We ran optB86b-vdW on Ni3PdIn2 (P-6m2, hexagonal) and found that its density of states within about 0.2 eV of the Fermi level is 0.868 states/eV per atom.
When HfTiNi2Sn2 (P-4m2, tetragonal) is calculated with PBEsol, the volume is 17.6 Å³ per atom.
When Nb2CAs MAX phase (P63/mmc, hexagonal) is calculated with PBEsol, the lattice constant a is 3.301 Å, the lattice constant c is 11.89 Å, the density is 8.071 g/cm³ and the mean distance to the nearest neighbour is 2.323 Å. When it is measured, a = 3.322, c = 11.911 Å (293 K, powder XRD) and the density is 8.025 g/cm³ (theoretical density from lattice parameters).
We ran PET-OMAD-S (machine-learned potential) on Ti2TaC2N (P-3m1, trigonal) and found that its shear modulus (Hill average) is 171.2 GPa, its Young's modulus (Hill average) is 423.1 GPa, its elastic constant C11 is 479.8 GPa, its elastic constant C12 is 147.0 GPa, its elastic constant C13 is 171.2 GPa and its elastic constant C33 is 461.7 GPa.
When AlB2N2P (I-4m2) (-1.2% uniaxial strain along [100]) is calculated with HSE06@PBE, the calculated smallest direct gap is 2.055 eV.
We ran PBEsol on BeTe (F-43m, cubic) ((110) biaxial strain, ε = +1.2%) and found that its volume is 22.5 Å³ per atom.
We ran HSE06@PBE on cubic SrF2 (Fm-3m, cubic) and found that its calculated smallest direct gap is 9.174 eV.
We ran AM05 on NbTiCN (P3m1, trigonal) and found that its density of states within about 0.2 eV of the Fermi level is 0.452 states/eV per atom and its mean Fermi velocity is 3.281 10⁵ m/s.
We ran PBEsol on Sb2AlP3 (I-4m2, tetragonal) and found that its density of states within about 0.2 eV of the Fermi level is 0.265 states/eV per atom.
We ran PBEsol on CdMgS2 (R3m, rhombohedral) and found that its calculated band gap is 1.81 eV.
When NaInS2 (R-3m, rhombohedral) is calculated with HSE06, the calculated band gap is 2.84 eV. In experiments on it, the band gap is 2.3 eV.
When InAlO3 (R3m, rhombohedral) ((0001) biaxial strain, ε = +1.2%) is calculated with PBEsol, the bulk modulus is 186 GPa.
We ran PET-OMAD-S (machine-learned potential) on Ca3TlCd2 (P-3m1) and found that its shear modulus (Hill average) is 21.39 GPa, its Young's modulus (Hill average) is 53.35 GPa, its highest zone-centre vibration of the computed cell is 168.8 cm⁻¹, its energy of mixing from CaTl and CaCd in the Pm-3m structure is -5.732 meV/atom, its Poisson's ratio (Hill average) is 0.247 and its longitudinal speed of sound in a polycrystal is 3.370 km/s.
We ran PBEsol on beta-Li3N and found that its volume is 8.4 Å³ per atom. As measured, Li3N (P6/mmm) has a volume of 11.36 Å³/atom (diffraction).
When TiAl3-type TlPd3 (I4/mmm, tetragonal) is calculated with PBEsol, the bulk modulus is 166 GPa.
We ran PBEsol on zinc-blende InP (F-43m, cubic) and found that its lattice constant a is 5.879 Å, its density is 4.766 g/cm³, its mean distance to the nearest neighbour is 2.546 Å and its mean distance from P to its 4 nearest neighbours is 2.546 Å. Experimentally, it has a = 5.87 Å (300 K) and a density of 4.78 g/cm³ (zincblende).